{"compound": "Sr2Co2O5", "space_group": "Ima2", "method": "r²SCAN0", "remark": "in its own antiferromagnetic order", "net magnetic moment [μB per atom]": 0.00}
{"compound": "gallium bromide (GaBr3)", "space_group": "P21/c", "method": "r²SCAN+D4", "lattice constant a [Å]": 8.876, "lattice constant b [Å]": 5.620, "lattice constant c [Å]": 10.999, "cell angle β [degrees]": 107.81}
{"compound": "1T-stannic selenide", "space_group": "P-3m1", "measured": "formation enthalpy -124.7 kJ/mol (298 K)", "method": "r²SCAN+D4", "formation energy [eV per atom]": -0.44}
{"compound": "PbFeO(BO3)", "space_group": "Pnma", "measured": "a = 7.009, b = 5.941, c = 8.334 Å (X-ray diffraction, on the paper's own axes)", "method": "r²SCANh", "lattice constant a [Å]": 7.103, "lattice constant b [Å]": 5.972, "lattice constant c [Å]": 8.297}